DFT results

With HSE06, we obtain for Ge4TeSeS4 (P1, no. 1) (remark: doubtful: it relaxed to a cell whose proportions differ from the given one's by over 8%) a volume of 34.9 Å³ per atom.

Calculations on Sn6SiO8 (F-43m) (at 7.5 GPa) with LDA yield a calculated smallest direct gap of 1.173 eV.

Calculations on ZrAg2Cl6 (R-3, no. 148) ((0001) biaxial strain, ε = -2%) with rVV10 yield a volume of 24.3 Å³ per atom.

With HSE06, we obtain for Au5Ni (P4/mmm) (remark: without LO-TO splitting) a highest zone-center phonon of 211 cm⁻¹.

Calculations on Ni4LuGe (F-43m, no. 216) with PET-OMat-S (machine-learned potential) yield a formation energy of -0.37 eV per atom.

Calculations on ordered Al0.75In0.25Se2 (Cm, no. 8) with r²SCAN+D3(BJ) yield an electron effective mass of 0.64 electron masses.

Calculations on CdHgS2 (Pmc21) with PBEsol yield a lowest optical phonon at the zone centre (negative if imaginary) of 24.25 cm⁻¹, a mean lattice thermal conductivity at 300 K of 1.991 W/(m K) and a mean lattice thermal conductivity at 300 K with a single isotope of each element of 2.010 W/(m K).

With PBEsol, we obtain for PdCs2Br4 (I4/mmm, no. 139) (remark: without LO-TO splitting) a highest zone-center phonon of 253 cm⁻¹.

With rev-vdW-DF2, we obtain for ZrHfSe3Te (P3m1, no. 156) ((0001) biaxial strain, ε = +2%) a volume of 27.4 Å³ per atom.

Calculations on K2CaZn2Te4 (C2/m) (on the lattice of K2CaCd2Te4) with PBEsol (remark: without LO-TO splitting) yield a highest zone-center phonon of 204 cm⁻¹.

Calculations on GaBiO3 (Cm, no. 8) with MACE-MPA-0 (machine-learned potential) yield a volume of 13.8 Å³ per atom.

With HSE12, we obtain for Ag2SrS2 (P-3m1, no. 164) a volume of 22.4 Å³ per atom.

With HSE06, we obtain for Pb6Se3TeS2 (C2/m, no. 12) a density of 7.893 g/cm³, a mean distance to the nearest neighbour of 3.017 Å, a lattice constant a of 13.76 Å, a lattice constant b of 6.189 Å, a lattice constant c of 8.704 Å and a β of the conventional cell of 108.4 °.

With PBEsol, we obtain for GaCuNiRh (F-43m, no. 216) a formation energy of -0.34 eV per atom.

With r2SCAN, we obtain for Al3P2Sb (I-4m2) (-1% biaxial strain in the (001) plane) a lattice constant a of 3.995 Å, a lattice constant c of 17.26 Å, a density of 3.191 g/cm³, a mean distance to the nearest neighbour of 2.431 Å, a shortest distance from Sb to its first shell of neighbours of 2.600 Å and a longest distance from Sb to its first shell of neighbours of 2.600 Å.

Calculations on V2TaSiC4 (P3m1, no. 156) ((10-10) biaxial strain, ε = -2%) with HISS yield a volume of 11.2 Å³ per atom.

With r2SCAN, we obtain for Ag2NaRbSe2Te4 (C2, no. 5) (remark: doubtful: the cell and its end members may not have kept one structure) an energy of mixing from RbAgSeTe2 and NaAgSeTe2 in the C2/c structure of 8.777 meV/atom.

Calculations on ZrLaSbO6 (P312, no. 149) with PBEsol yield a long-wavelength refractive index (mean over directions) of 2.066 and a birefringence (extraordinary less ordinary index) of -0.158.

Calculations on In4PAsSb2 (I-42m, no. 121) with PBEsol yield a formation energy of -0.11 eV per atom.

Calculations on ordered In0.8Ga0.2Sb (I-4, no. 82) with HSE06 yield an electron effective mass of 0.02 electron masses.

With MACE-MPA-0 (machine-learned potential), we obtain for ordered CuIn0.5Ga0.5 (P4/mmm, no. 123) (remark: without LO-TO splitting) a highest zone-center phonon of 144 cm⁻¹.

Calculations on CdSr2Sb2 (Cmc21, no. 36) (in the Sr2MgSb2 lattice) with HSE06 yield a calculated band gap of 1.23 eV.

Calculations on Ag2SiSeTe2 (Cmc21, no. 36) with r2SCAN (remark: without LO-TO splitting) yield a highest zone-center phonon of 378 cm⁻¹.

With MACE-MPA-0 (machine-learned potential), we obtain for Zn3HgCa2O6 (P3m1, no. 156) a shear modulus (Hill average) of 19.68 GPa, a Young's modulus (Hill average) of 55.02 GPa, an elastic constant C11 of 125.6 GPa, an elastic constant C12 of 71.41 GPa, an elastic constant C13 of 62.88 GPa and an elastic constant C33 of 165.7 GPa.

With SCAN, we obtain for TaZrC (R3m, no. 160) a density of states within about 0.2 eV of the Fermi level of 0.602 states/eV per atom and a mean Fermi velocity of 4.277 10⁵ m/s.

Calculations on AlAgAu2 (C2/m, no. 12) (in the Au2AgZn lattice) with PBEsol yield a mean distance to the nearest neighbour of 2.672 Å and a mean distance from the Al site to its 12 nearest neighbours of 2.850 Å.

Calculations on Fe2Sr3O5 (Immm, no. 71) (at a pressure of 2 GPa) with r2SCAN yield a density of states within about 0.2 eV of the Fermi level of 0.218 states/eV per atom, a spin polarisation near the Fermi level of -65.85 % and a largest spin moment on one atom of 3.224 μB. Measurements on Fe2Sr3O5 (Immm) at ambient pressure find an ordered moment of 2.76 μB (for Fe, 1.4 K, neutron powder diffraction).

With vdW-DF, we obtain for In4AsSb3 (P3m1) a volume of 37.2 Å³ per atom.

Calculations on PtLaAsO6 (P312, no. 149) with QSGW yield a calculated band gap of 5.42 eV.

With MGGAC, we obtain for Ba2WMoO8 (I-4) (remark: doubtful) a hole mass (harmonic mean over directions) of 3.485 m_e.

Calculations on HgAgFrS2 (I-4m2, no. 119) with PBEsol yield a shear modulus (Hill average) of 9.19 GPa, a Young's modulus (Hill average) of 25.11 GPa, an elastic constant C11 of 66.88 GPa, an elastic constant C12 of 15.73 GPa and an elastic constant C13 of 20.30 GPa.

With r2SCAN, we obtain for ZnHg2Cd3S6 (P3m1, no. 156) a calculated band gap of 0.70 eV.